Simulation summary

HSE06 run on ZrPtGe (space group F-43m, No. 216) finished: theoretical smallest direct gap = 2.485 eV
HSE06 run on KLaTi2O6 (space group Pmm2), on the lattice of KLaHf2O6 finished: theoretical smallest direct gap = 3.950 eV
LAK run on hexagonal InGaO3 (space group P63/mmc), on the lattice of LuGaO3 finished: theoretical smallest direct gap = 2.644 eV; vs observed: unstrained InGaO3 (β-Ga2O3 type, C2/m): band gap = 3.3 eV (approximate)
HSE06@PBE run on PbCdSe2 (space group R3m) finished: theoretical smallest direct gap = 1.874 eV
TASK run on MgCdZnO3 (space group Imm2), +3% uniaxial strain along [100], other dimensions held finished: theoretical smallest direct gap = 2.014 eV
LDA run on Ga3AlO6 (space group Cm, No. 8) finished: theoretical smallest direct gap = 2.324 eV; vs observed: Al0.5Ga1.5O3 (alloy, monoclinic beta, C2/m): band gap = 5.15 eV (film, XPS energy loss onset)
vdW-DF run on CuAu-ordered GaAlN2, (001) in-plane biaxial strain of +2% finished: theoretical smallest direct gap = 2.579 eV
LDA run on 1T-hafnium diselenide, [11-20] axis strained uniaxially by -0.8% (remark: doubtful: the gap is so narrow that the bands may be crossed or inverted) finished: theoretical smallest direct gap = 1.133 eV; vs observed: unstrained HfSe2 (1T, P-3m1): smallest direct gap = 2.02 eV (reflectivity)